First-principles data

HSE06+D3(BJ) predicts that monoclinic Sr₂H₄SeS₃ in Cm has a calculated lowest direct band-gap energy E_dir of 4.415 eV.

GGA-PBEsol gives hexagonal ScRbO₂ in P6₃/mmc (uniaxial strain ε = -2% along [11̄00]) a calculated lowest direct band-gap energy E_dir of 3.807 eV.

B3LYP gives cubic AlIrOsZr in F4̄3m a calculated lowest direct band-gap energy E_dir of 1.311 eV.

optB86b-vdW gives rhombohedral Zn₅SSe₄ in R3m (+2.4% (112̄0) biaxial strain) a calculated lowest direct band-gap energy E_dir of 1.026 eV. Experimentally, ZnS0.2Se0.8 (P63mc) has a band gap of 2.84 eV (nanostructure, UV-vis absorption edge).

HSE06 gives cubic ZrCa₆S₈ in Fm3̄m a calculated lowest direct band-gap energy E_dir of 3.075 eV.

HSE06 predicts that LaY2LuO6 in P3m1 (-1.5% biaxial strain in the (0001) plane, other dimensions held) has a calculated lowest direct band-gap energy E_dir of 5.856 eV, an E_strained − E_unstrained of 7.972 meV/atom and an average of the two in-plane principal stresses (tension taken as positive) of -6.292 GPa.

HISS predicts that trigonal Cd₂Mg₂SSe₃ in P3m1 has a calculated lowest direct band-gap energy E_dir of 2.712 eV.

HSE06 predicts that monoclinic YBO₃ in P2₁/m has a calculated lowest direct band-gap energy E_dir of 6.537 eV.

HSE06 gives orthorhombic Al₂GaNAs₂ in Imm2 (remark: doubtful) a calculated lowest direct band-gap energy E_dir of 0.572 eV.

HSE06+D3(BJ) gives monoclinic Lu₂YF₃Br₆ in C2/m (uniaxial strain ε = +0.5% along [001]) a calculated lowest direct band-gap energy E_dir of 4.983 eV, an E_strained − E_unstrained of 0.078 meV/atom and an axial stress under uniaxial loading (tensile positive) of 0.187 GPa.

RS-DDH predicts that monoclinic Nb₂BaO₆ in C2/m has a calculated lowest direct band-gap energy E_dir of 5.890 eV. In experiments on Nb2BaO6 (C2221), the band gap is 3.84 eV (powder, diffuse reflectance).

TASK gives tetragonal Na₂RbBN₂ in I4/mmm (same cell size and shape as KNa₂BN₂) a calculated lowest direct band-gap energy E_dir of 5.020 eV.

HISS predicts that rhombohedral IrLaH₆ in R3̄m (+2.4% (112̄0) biaxial strain) has a calculated lowest direct band-gap energy E_dir of 4.651 eV.

HSE06 gives Cd2HgZn2Se5 in R3m (on the lattice of Cd2HgZn2S5) a calculated lowest direct band-gap energy E_dir of 1.347 eV.

HISS+SOC gives monoclinic Cs₅F₄Cl in C2/m (+2.25% shear deformation between [100] and [010]) a calculated lowest direct band-gap energy E_dir of 7.184 eV.

HSE03 gives orthorhombic AgSbSe in Pnma a calculated lowest direct band-gap energy E_dir of 0.475 eV.

HSE06 predicts that orthorhombic Al₂GaN₃ in Immm (P = 4 GPa) has a calculated lowest direct band-gap energy E_dir of 4.410 eV. Experimentally, Al2GaN3 (alloy, P63mc) has a band gap of 4.87 eV (film, optical transmittance and reflectance).

MN15 gives Ag2ZnSnS3Te in Cm a calculated lowest direct band-gap energy E_dir of 2.451 eV.

revTPSS gives monoclinic Al₄N₃P in Cm a calculated lowest direct band-gap energy E_dir of 0.412 eV.

r²SCAN predicts that rhombohedral MgB₂GeO₆ in R3̄ (under biaxial strain of +4.5% in the (112̄0) plane, other dimensions fixed) has a calculated lowest direct band-gap energy E_dir of 4.729 eV.

r²SCAN predicts that orthorhombic Be₄SO₃ in Amm2 (+1% (001) biaxial strain) has a calculated lowest direct band-gap energy E_dir of 3.592 eV.

DD-PBE0 gives hexagonal NaCsTe in P6̄m2 a calculated lowest direct band-gap energy E_dir of 2.993 eV.

r2SCAN+rVV10 gives ramsdellite TiO₂ (P = 20 GPa) a calculated lowest direct band-gap energy E_dir of 2.696 eV. Experimentally, TiO2 (anatase, I41/amd) at ambient pressure has a smallest direct gap of 3.5 eV.

CAM-B3LYP+SOC predicts that monoclinic Sc₅LaO₉ in Cm (uniaxial strain ε = -1.6% along [010]) has a calculated lowest direct band-gap energy E_dir of 8.130 eV.

HSE06 gives tetragonal ZnSrSi₂N₄ in I4̄ a calculated lowest direct band-gap energy E_dir of 3.268 eV.

HSE06 predicts that tetragonal GaSb in P4₂/mnm has a calculated lowest direct band-gap energy E_dir of 0.738 eV. Experiment gives GaSb (zinc blende, F-43m) a band gap of 0.72 eV (300 K, optical absorption).

MS2 gives tetragonal Al₄InPSb₄ in I4̄ a calculated lowest direct band-gap energy E_dir of 1.774 eV.

rSCAN predicts that cubic PdYAs in F4̄3m has a calculated lowest direct band-gap energy E_dir of 0.566 eV.

GW (G0W0@r2SCAN) predicts that rhombohedral ZnCdMgTe₃ in R3m has a calculated lowest direct band-gap energy E_dir of 2.231 eV.

HSE06 predicts that orthorhombic ZnInTlSiTe₄ in I222 (+1.5% [100] uniaxial strain, lateral dimensions fixed) has a calculated lowest direct band-gap energy E_dir of 0.664 eV, an E_strained − E_unstrained of 1.301 meV/atom and an axial stress under uniaxial loading (tensile positive) of 0.885 GPa.

DD-r2SCANH predicts that monoclinic Y₂Br₄ICl in Cm has a calculated lowest direct band-gap energy E_dir of 6.182 eV.

HSE06 predicts that elpasolite BiAgCs₂Br₆ (+0.5% (001) biaxial strain) has a calculated lowest direct band-gap energy E_dir of 3.260 eV, an E_strained − E_unstrained of 0.165 meV/atom and an average of the two in-plane principal stresses (tension taken as positive) of 0.156 GPa. As measured, BiAgCs2Br6 (Fm-3m) has a smallest direct gap of 2.5 eV (film, optical absorption).